Within DFT-r2SCAN, CuAu-type InCuSe₂ ((001) in-plane biaxial strain of +3%) (remark: without LO-TO splitting) is found to have a highest phonon wavenumber at q = 0 (without LO–TO splitting) of 196 cm^-1. In the lab, unstrained InCuSe2 (I-42d) shows a highest zone-centre phonon of 212 cm⁻¹ (unpolarised far-infrared reflectivity). Within DFT-PBEsol, In₂Au₃Zr₂ (R3̄m) (remark: without LO-TO splitting) is found to have a highest phonon wavenumber at q = 0 (without LO–TO splitting) of 166 cm^-1. PdSe₂Br₂Cl₄ (P1̄) (at 6 GPa) was studied in HSE06+D3 (remark: doubtful: the cells may differ in a second way, such as a distortion that only some of them made, so their differences needn't come from the stated change; without LO-TO splitting), where its highest phonon wavenumber at q = 0 (without LO–TO splitting) equals 434 cm^-1. CoNi5 (Cmmm) was studied in EAM (force field) (remark: without LO-TO splitting), where its highest phonon wavenumber at q = 0 (without LO–TO splitting) equals 319 cm^-1.